With DFT (r2SCAN), we obtain for Au1 Co1 Si2 Sr2 (P-4m2) (remark: not the ground state) a density of states within about 0.2 eV of the Fermi level of 0.515 states/eV per atom, a spin polarisation near the Fermi level of -0.55 % and a largest spin moment on one atom of 1.513 μB.
With DFT (PBEsol), we obtain for Al2 N1 O1 Sc4 Zr2 (I4/mmm) an energy of formation of -1.3 eV/atom.
Calculations on Mg1 Sc1 Zn1 (P-62m) with r2SCAN+SOC yield a density of states within about 0.2 eV of the Fermi level of 0.597 states/eV per atom.
Calculations on ordered Ga0.5Al0.5N (Pmmn) (+3% shear strain between [010] and [001]) with DFT (r2SCAN) yield a lowest optical phonon at the zone centre (negative if imaginary) of 168.4 cm⁻¹, a mean lattice thermal conductivity at 300 K of 17.86 W/(m K) and a mean lattice thermal conductivity at 300 K with a single isotope of each element of 17.97 W/(m K).
With LDA (VWN), we obtain for Nb1 Ti1 V4 (F-43m) a density of states within about 0.2 eV of the Fermi level of 1.840 states/eV per atom.
With DFT (PBEsol), we obtain for Cs1 I6 K4 Na1 (C2/m) an energy of formation of -1.6 eV/atom.
With hybrid DFT (HSE06), we obtain for P1 Sb1 Se1 (Immm) a density of states within about 0.2 eV of the Fermi level of 0.574 states/eV per atom.
With DFT (PBEsol), we obtain for Ag2 Al1 Cu1 (P4mm) a density of states within about 0.2 eV of the Fermi level of 0.257 states/eV per atom, a mean Fermi velocity of 9.564 10⁵ m/s, a shear modulus (Hill average) of 36.75 GPa, a Young's modulus (Hill average) of 100.4 GPa, an elastic constant C11 of 152.4 GPa and an elastic constant C12 of 109.8 GPa.
Calculations on Cd1 Te1 (R3m) with DFT (r2SCAN) yield a volume of 35 Å³/atom. Experiment gives Cd1 Te1 (F-43m) a volume of 34.01 Å³/atom (diffraction).
With DFT (PBEsol), we obtain for IrSnTe (P21/c) (-1.5% biaxial strain in the (001) plane) a lowest optical phonon at the zone centre (negative if imaginary) of 68.05 cm⁻¹.
Calculations on cubic ZrAl3 with revTPSS yield a calculated band gap of 0.0 eV. As measured, ZrAl3 (tetragonal, I4/mmm) has a band gap of 0 eV (a metal, no gap).
Calculations on S1 Se1 Sn4 Te2 (R-3m) (at 6 GPa) with DFT (r2SCAN) (remark: without LO-TO splitting) yield a top optical phonon of 213 cm-1.
With r2SCAN+SOC, we obtain for Tl2CaGeS4 (I-42m) an energy of formation of -0.9 eV/atom.
Calculations on Ag2 Cu1 Hf8 Ni1 (I4/mmm) with vdW-DF-cx yield a density of states within about 0.4 eV of the Fermi level of 0.592 states/eV per atom.
Calculations on Ag1 As2 In3 Se2 (P-4m2) with r2SCAN+SOC yield an energy of formation of -0.5 eV/atom.
With hybrid DFT (HSE06), we obtain for Bi2 Sr1 Zn2 (P-3m1) (remark: without LO-TO splitting) a top optical phonon of 144 cm-1.
With DFT (PBEsol), we obtain for Hf1 In1 Li1 Pt1 (F-43m) a bulk modulus of 140 GPa.
With LAK, we obtain for B3 N6 Na1 Sr4 (Im-3m) a volume of 16 Å³/atom. Measurements on it find a volume of 15.48 Å³/atom (diffraction).
Calculations on Ti5Co (P4/mmm) with EAM (force field) yield a lowest optical phonon at the zone centre (negative if imaginary) of 101.7 cm⁻¹.
Calculations on S1 Sc2 (P-3m1) (on the lattice of Sc2Se) with DFT (r2SCAN) yield a phonon-limited resistivity at 300 K of 66 μΩ cm.
Calculations on Ir2 Ni1 Pt1 (I-4m2) with HSEsol yield a calculated band gap of 0.0 eV.
With PET-MAD-S 1.6 (machine-learned potential), we obtain for Ga2 Se2 Te1 (I41md) a volume of 29 Å³/atom. As measured, Ga2 Se2 Te1 (I41md) has a volume of 28.26 Å³/atom (diffraction).
Calculations on hexagonal ZnTe (P63mc) with DD-RSH-CAM yield a calculated smallest direct gap of 2.506 eV. As measured, ZnTe (P63mc) has a band gap of 2.3 eV (nanostructure, micro-photoluminescence of single nanowires at room temperature).
Calculations on Ca8 N2 P2 Se1 Te1 (Amm2) with hybrid DFT (HSE06) (remark: without LO-TO splitting) yield a top optical phonon of 514 cm-1.